Formula & Space group & Theory & Remark & Result & experimental value \\
\hline
NbMnCl6 & R-3 & r2SCAN+U+rVV10 & the magnetic order is undecided & magnetization M 0.0 μ_B/atom & - \\
LiSi2BO6 & P1 & r²SCAN & - & cell volume per atom 11 Å3/atom & LiSi2BO6 (P21): volume = 11.12 Å³/atom (diffraction) \\
InIr2Lu & Fm-3m & r²SCAN & - & density 16.00 g/cm3; atomisation energy per atom 5.90 eV per atom; density of states at the Fermi level 0.13 per eV per atom & - \\
PdYGe2 & Cmcm & r²SCAN & - & density 7.30 g/cm3; decomposition energy (negative if stable) 42 meV per atom; atomisation energy per atom 4.75 eV per atom; density of states at the Fermi level 0.29 per eV per atom & - \\
CaHI & P4/nmm & r2SCAN+rVV10 & - & theoretical difference between the minimum direct gap and the fundamental band gap of the freestanding monolayer 0.16 eV; isolated-layer ionization energy IE (work function if metallic) 6.81 eV; vacuum-level shift from one side of a freestanding layer to the other 0.00 eV; theoretical bandgap difference ΔEg (isolated layer minus bulk crystal) 0.71 eV; net magnetic moment per unit area of a freestanding monolayer 0 μB per nm² & - \\
NaNiInF6 & P312 & r2SCAN+U, Reuss's bound at 300 K & - & r2SCAN+U Reuss bulk modulus BR at 300 K 32.6 GPa & - \\
Li2BO & P-3m1 & GGA-PBE & - & bulk modulus B0 112 GPa & - \\
inverse spinel Fe2CuO4 & Imma & HSE & - & maximum atomic magnetic moment μ_max 3.95 μ_B; magnetization 0.16 T & Fe2CuO4 (spinel): saturation magnetisation = 0.176 T (293 K) \\